Q: What does PBEsol+SOC give for the (100) surface plane of LaMnRuP2 in I-4m2, #119 (4.0 Å thick film) (remark: doubtful)?
A: The work function is 3.8 eV.

Task: estimate the r2SCAN+D3(BJ) result for a sheet of ZrS2Br2 in C2/m (1 layer).
Answer: cleavage energy 0.2 J/m2

Q: What does r2SCAN give for Nb substituting for V (8-fold site) in V3Mn4Si in R-3m (1 in 12) (remark: doubtful)?
A: The substitution energy is 1.0 eV.

Q: What does r2SCAN give for Pb substituting for Si (site 5 of 8) in Si8Ge3Sn5 in P1 (1 in 16)?
A: The theoretical widest gap near the Fermi level is 0.276 eV and the theoretical gap between filled and empty levels is 0.276 eV.

Task: estimate the HSE06 result for a 2D sheet of InSnCrF6 in P3, #143 (thickness 1 layer) (remark: doubtful).
Answer: electron affinity 4.4 eV

Task: estimate the HSE06 result for Y3IrNi2Al3 in P-62m (remark: doubtful: it includes the strain energy of another functional's geometry).
Answer: formation energy -0.8 eV/atom

Task: estimate the r2SCAN result for a neutral H_i center in LaRuGe in P4/nmm, #129 (supercell size: 24 atoms).
Answer: density of states within about 0.4 eV of the Fermi level 0.622 states/eV per atom

Measurements on Cu2CdGeSe4 (Pmn21) find a = 8.051, b = 6.862, c = 6.586 Å (295 K, powder XRD, on the paper's own axes) and a density of 5.686 g/cm³ (wurtz-stannite, 300 K, X-ray).
Q: What does HSE06 give for orthorhombic copper cadmium germanium selenide?
A: The lattice constant a is 8.137 Å, the lattice constant b is 6.933 Å, the lattice constant c is 6.645 Å, the density is 5.564 g/cm³, the mean distance to the nearest neighbour is 2.426 Å and the shortest distance between two atoms is 2.380 Å.

Q: What does r2SCAN give for IrPt2Al3 in Fmmm?
A: The density of states within about 0.4 eV of the Fermi level is 0.206 states/eV per atom.

Task: estimate the r2SCAN result for Cl substituting for S (site 3 of 3) in Zn5S3Te2 in R3m (1 in 12).
Answer: theoretical widest gap near the Fermi level 0.678 eV and theoretical gap between filled and empty levels 0.000 eV

Task: estimate the r2SCAN result for Hf2NbAl in P4/mmm.
Answer: density of states within about 0.4 eV of the Fermi level 0.969 states/eV per atom

Q: What does PBEsol give for Fe5Si2Ge in I4/mmm, #139?
A: The density of states within about 0.4 eV of the Fermi level is 0.665 states/eV per atom, the spin polarisation near the Fermi level is 25.38 %, the largest spin moment on one atom is 2.446 μB, the magnetocrystalline anisotropy (positive for an easy axis) is -0.001 meV/atom, the magnetocrystalline anisotropy per volume (positive for an easy axis) is -0.015 MJ/m³ and the orbital moment of the most magnetic element is 0.001 μB.